bulk Janus 3R-MoSSe, 2D sheet, 3L by LDA (remark: doubtful) -> electron affinity χ 5.52 eV
Rb5H4Cl(001) (I4/mmm, #139), t_film = 12.4 Å by GGA-PBE -> electron affinity χ 0.84 eV
WMoSe2Te2 (P-6m2, #187), substitutional arsenic on the selenium site (As_{Se}), sublattice concentration 1/8 by rev-vdW-DF2 -> energy of substitution 1.16 eV
zinc-blende HgSe(110) (F-43m, #216), t_film = 8.9 Å by SevenNet-l3i5 (machine-learned potential) -> specific surface energy 0.12 J/m2
In3Ga2AlAs3N3 (P3m1, #156) by GGA-PBEsol -> V/N 18.8 Å³/atom
TaAl(11-20) (P-6m2, #187), t_film = 8.8 Å by optB86b-vdW (remark: doubtful: it includes the strain energy of another functional's geometry) -> specific surface energy 2.34 J/m2
Hf3TiC2N2 (R3m, #160), neutral nitrogen-on-carbon antisite defect (N_{C}) (next to 3 Hf and 3 Ti), 32-atom simulation cell by GGA-PBEsol -> D(E) averaged from about 0.4 eV below to about 0.4 eV above EF 0.270 states/eV per atom
wolframite-type InNbO4(001), t_film = 5.2 Å by GGA-PBE -> ionization potential (IP) 6.93 eV
TiRuIr2O8 (Cmm2), neutral N interstitial, 24-atom cell by GGA-PBE -> largest atomic shift in the host crystal 0.662 Å
ScAlN2 (R3m, #160), neutral aluminum vacancy (V_{Al}), 28-atom simulation cell by SCAN -> net spin magnetization integrated over the cell 3 Bohr magnetons, max. atomic spin moment ms 0.556 Bohr magnetons
TlSbPBr(11-20) (R3m, #160), t_film = 4.0 Å by GGA-PBEsol -> specific surface energy 0.29 J/m2
MnFe3 (Cmmm, #65) by LDA (remark: doubtful: it includes the strain energy of another functional's geometry) -> heat of formation 0.06 eV atom⁻¹
Ge2C3 (R3m, #160), 2D sheet, 2L by rev-vdW-DF2 -> mean nearest-neighbour (NN) spacing 1.807 Å, vertical height h between the lowest and highest atoms 27.58 Å, mean interlayer d-spacing 15.44 Å
Ti2Ag (I4/mmm, #139) by r²SCAN -> heat of formation -0.05 eV atom⁻¹; vs experiment: formation enthalpy -6.901 kJ/mol (powder, direct synthesis calorimetry)
Hg7SeSTe5 (Cm) by HSE03 (remark: doubtful: the step to a band edge, which was taken from another method's bands, may not hold here) -> calculated bandgap 0.00 eV
LiFeP (P4/nmm), Cu substituting for Fe, 1 in 8 by vdW-DF-cx -> D(E) averaged from about 0.4 eV below to about 0.4 eV above EF 0.395 states/eV per atom
ullmannite (NiSbS), neutral antimony-on-sulfur antisite defect (Sb_{S}), 24-atom host supercell, chemical potentials taken from the elemental phases by r²SCAN -> formation energy 1.19 eV
MoGeSi (I4mm), W substituting for Mo, 1 in 9 by GGA-PBE -> D(E) averaged from about 0.4 eV below to about 0.4 eV above EF 0.195 states/eV per atom
Pb2ZrTiO6 (I4mm, #107), substitutional nitrogen on the oxygen site (N_{O}) (site 1 of 3), N doping level: 16.7% by GGA-PBEsol (remark: doubtful: the cells may differ in a second way, such as a distortion that only some of them made, so their differences needn't come from the stated change) -> unit-cell edge length a 5.818 Å, unit cell dimension c 8.017 Å, average nearest-neighbor distance at the 2-coordinate dopant site 2.134 Å
GaSc5N6 (P-3m1, #164) by LDA -> unit-cell edge length a 3.120 Å, unit cell dimension c 15.12 Å
Hf (Fm-3m), neutral Hf interstitial, 27-atom cell by GGA-PBE -> D(E) averaged from about 0.4 eV below to about 0.4 eV above EF 1.275 states/eV per atom
rock-salt ZnO (Fm-3m, #225), neutral oxygen vacancy (V_{O}), 32-atom simulation cell by HSE06@PBE -> calculated largest energy gap near the Fermi level 2.123 eV, calculated gap between the highest occupied and lowest unoccupied levels 2.123 eV; vs experiment: undoped ZnO (P63mc): band gap 3.44 eV (0 K)
CoNi3Si4 (R3, #146), substitutional germanium on the silicon site (Ge_{Si}) (next to 1 Co, 6 Ni and 6 Si), sublattice concentration 1/16 by optB88-vdW -> D(E) averaged from about 0.4 eV below to about 0.4 eV above EF 0.367 states/eV per atom
half-Heusler LiMgAs(110), t_film = 8.8 Å by HSE06@PBE -> calculated minimum direct energy gap 2.164 eV